MoS<sub>2</sub>, 2D form, uniaxial strain ε<sub>yy</sub> = -1.6%, y in-plane and ⊥ shortest lattice vector by non-SCC DFTB+LJ (tight binding) => calculated smallest direct gap 1.704 eV
Ta<sub>2</sub>NbC<sub>2</sub>Si [I4mm] by MACE-MPA-0 (machine-learned potential) (remark: without LO-TO splitting) => highest zone-center phonon frequency 536 cm-1
Al<sub>3</sub>As<sub>2</sub>Sb [P3m1], -1% equibiaxial strain in (0001) by GGA-PBEsol => volume 25 Å³/atom
beta-NiAl, -0.8% equibiaxial strain in (111) by GGA-PBE => volume 12 Å³/atom; vs measured: unstrained NiAl (Pm-3m): volume 11.96 Å³/atom (diffraction)